Calculated properties

- Zr6SnC (R-3, #148): r²SCAN mean atomic volume 21.0 Å³/atom
- Pb2V2O5(SeO3)2 (P-1): r²SCAN splitting of the top two valence bands 0.01 eV
- Ba6AgAu5 (Immm, #71): r²SCAN unscreened plasma energy of the conduction electrons 4.83 eV, minimum unscreened ħω_p over polarizations 4.77 eV, first (lowest) plasmon energy 2.97 eV, spectral width of the transmission window above the plasmon 0.00 eV, −ε1/ε2 at 633 nm 0.13, solar absorptance at zero transmittance 47 %
- Tl2CdUS4 (P2/m): r2SCAN+rVV10 effective electron mass at 4° to the [10−1] direction 0.85 m_0, electron effective mass along [010] 2.9 m_0, effective electron mass at 5° to the [101] direction 8.7 m_0
- ZnCrN2 (I-42d, #122): r²SCAN mean atomic volume 11.2 Å³/atom
- VIrGa (P-62m, #189): r²SCAN Ga 4p orbital occupancy per atom 2.5, occupied Ga 4p band centre relative to EF -4.10 eV
- Sc5Tc2O12 (C2/m, #12): r2SCAN shifted to the HSE06 gap theoretical absorption onset energy minus bandgap 0.52 eV, threshold energy for direct absorption of 10 per micrometer 1.98 eV, coefficient of direct absorption for 589 nm light 14 per μm, ideal solar cell efficiency for a 0.5 μm thick absorber with direct absorption only 17.3 %
- K2PuCl4F2 (P-1, #2): r2SCAN+U K 3p orbital occupancy per atom 6.0, K 3p-band center vs. VBM (occupied states) -11.42 eV, Pu 6d orbital occupancy per atom 1.4, Pu 6d-band center vs. VBM (occupied states) -2.64 eV, Pu 5f orbital occupancy per atom 4.7, Pu 5f-band center vs. VBM (occupied states) -1.53 eV
- double perovskite NiMnIn2O6: r2SCAN+U elastic constant C44 91.5 GPa, elastic constant C55 78.5 GPa, elastic constant C66 92.1 GPa, elastic constant C15 -5.6 GPa, elastic constant C25 -8.0 GPa, elastic constant C35 4.7 GPa
- AuInSe2 (P4_2/m, #84): r2SCAN+rVV10 average net Bader charge per Au atom -0.09 e, average net Bader charge per In atom 1.15 e, average net Bader charge per Se atom -0.53 e
- LTO La2NiO4: r2SCAN+U max. atomic-sphere spin moment ms 1.61 Bohr magnetons, average spin splitting in the highest 1 eV of occupied states 0.015 eV, average spin splitting within 1 eV above the conduction band minimum 0.010 eV, altermagnetic stabilisation energy, min E_other − min EAM -0.2 meV per magnetic atom [expt.: ordered moment 1.7 μB (for Ni, roughly, by neutron diffraction)]
- MoCoAs (Pnma, #62): r²SCAN N(EF) 0.27 per eV per atom
- V3WMo4 (P4/mmm, #123): r²SCAN N(EF) 0.53 per eV per atom
- LaMnIn5 (P4/mmm): r²SCAN enthalpy of formation -0.37 eV atom⁻¹
- C22H44N2O4 (P-1, #2): r2SCAN+rVV10 mh* at 12° from [110] 1.7 m_0, mh* at 8° from [1−10] 14 m_0
- PuAu2Zn (R-3m, #166): r²SCAN Pu 6d orbital occupancy per atom 3.0, occupied Pu 6d band centre relative to EF -3.18 eV, Pu 5f orbital occupancy per atom 5.4, occupied Pu 5f band centre relative to EF -1.17 eV, Au 5d orbital occupancy per atom 9.6, occupied Au 5d band centre relative to EF -4.84 eV